crystal, symmetry, functional, remark, heat of formation [eV/atom], experiment
C54 TiSi2, Fddd, vdW-DF-cx, doubtful: it includes the strain energy of another functional's geometry, -0.62, "formation enthalpy = -170.9 kJ/mol, or -0.5904 eV/atom (powder, high-temperature calorimetry)"
orthorhombic Cs2Pb2Cl3IBr2, Pmm2, MACE-MPA-0 (machine-learned potential), -, -1.49, -
wurtzite AlN, P63mc, LAK, doubtful: it includes the strain energy of another functional's geometry, -1.61, "formation enthalpy = -1.65 eV/atom (298 K, dissociation pressure)"
trigonal CsInI2, P-3m1, GGA-PBE, -, -1.10, -
HfTiBN, R3m, RPBE, doubtful: it includes the strain energy of another functional's geometry, -0.97, -
TiO, P-62m, DFT-LDA, doubtful: it includes the strain energy of another functional's geometry, -3.00, "TiO (cubic, Fm-3m): formation enthalpy = -519.7 kJ/mol (298 K)"
RuO2, I41/amd, GGA-PBEsol, -, -0.92, "RuO2 (P42/mnm): formation enthalpy = -305.1 kJ/mol, or -1.054 eV/atom (298 K, Kubaschewski thermochemical tables)"
monoclinic LiCuO2, C2/m, WC, -, -1.15, -